* Lu2CCl2 (R-3m), sheet, 1 layer: HSE06+D3 calculated smallest direct gap 1.934 eV, hole mass (harmonic mean over directions) 0.720 m_e
* Cd2OSe(110) slab (Cmc2_1, no. 36), 10.8 Å film: N12 (remark: doubtful: the cells may differ in a second way, such as a distortion that only some of them made, so their differences needn't come from the stated change) calculated smallest direct gap 0.774 eV
* Cs2PbZn2S4 (C2/m): DFT-HSE06 calculated smallest direct gap 2.636 eV
* CsRbBi2S4 (C2), (100) surface, 15.7 Å film: DFT-r2SCAN calculated smallest direct gap 2.189 eV
* In5N4P (R3m), (11-20) surface, 5.4 Å film: DFT-HSE06 calculated smallest direct gap 1.338 eV
* TiMoGe4 (F222), (110) surface, 8.5 Å film: HSEsol calculated smallest direct gap 0.344 eV
* Tl2HfBr2I4 (C2/m): DFT-r2SCAN calculated smallest direct gap 2.444 eV
* BaAu2P4(100) slab (Fddd, no. 70), 4.9 Å film: mTASK calculated smallest direct gap 0.882 eV
* CdO(110) slab (Pm-3n, no. 223), 8.8 Å film: DFT-HSE06 calculated smallest direct gap 1.980 eV [lab value: bulk CdO (Fm-3m): smallest direct gap 2.28 eV (100 K, thermoreflectance)]
* BaNb2O6(100) slab (Pbam, no. 55), 6.1 Å film: DFT-HSE06 calculated smallest direct gap 4.564 eV [lab value: bulk BaNb2O6 (C2221): band gap 3.84 eV (powder, diffuse reflectance)]
* stannite Cu2HgGeS4 (I-42m), (100) surface, 10.9 Å film: HSE12 calculated smallest direct gap 0.280 eV [lab value: bulk Cu2HgGeS4 (high-temperature orthorhombic, Pmn21): band gap 1.6 eV]
* Pb4CdS5(100) slab (Immm, no. 71), 4.1 Å film: DFT-HSE06 (remark: doubtful: the cells may differ in a second way, such as a distortion that only some of them made, so their differences needn't come from the stated change) calculated smallest direct gap 2.455 eV
* PbSnSe2(11-20) slab (R-3m, no. 166), 4.3 Å film: HISS calculated smallest direct gap 2.047 eV
* In4AlP2Sb3 (C2), (100) surface, 14.6 Å film: DFT-HSE06 calculated smallest direct gap 1.474 eV
* PbPo(110) slab (Fm-3m, no. 225), 11.6 Å film: r²SCAN+rVV10 calculated smallest direct gap 0.277 eV
* NaO2Cl(100) slab (C2/c, no. 15), 11.6 Å film: DFT-r2SCAN calculated smallest direct gap 3.127 eV
* Pb2O3 (Pnma), (001) surface, 8.8 Å film: WC calculated smallest direct gap 0.909 eV
* NiS2 (P2_1/c, no. 14), atomically thin sheet, 1 layer: HISS calculated smallest direct gap 3.345 eV
* SrHOI (P63mc), (11-20) surface, 4.2 Å film: HISS calculated smallest direct gap 5.443 eV
* ZrS2(100) slab (P2_1/m, no. 11), 4.8 Å film: HISS calculated smallest direct gap 2.249 eV
* Ti2TeSe6 (C2/m, no. 12), atomically thin sheet, 2 layers: HSE06+D3(BJ) calculated smallest direct gap 0.695 eV
* SnGe4Si (Cm): DFT-PBEsol (remark: doubtful: the gap is so narrow that the bands may be crossed or inverted) calculated smallest direct gap 0.046 eV
* HfSe2 (R-3m, no. 166), atomically thin sheet, 1 layer: HSE06+D3 calculated smallest direct gap 2.273 eV [lab value: bulk HfSe2 (1T, P-3m1): smallest direct gap 2.02 eV (reflectivity)]
* In2S3(010) slab (Fddd, no. 70), 5.4 Å film: HISS calculated smallest direct gap 3.717 eV [lab value: bulk In2S3 (β, tetragonal, spinel type, I41/amd): smallest direct gap 2.03 eV]